Simulation summary

* h-BN (P63/mmc): rev-vdW-DF2 average volume per atom 8.9 Å³/atom; vs lab value: volume = 9.04 Å³/atom (diffraction)
* Ba2CuTe3 (P-6): DFT-r2SCAN average volume per atom 48.6 Å³/atom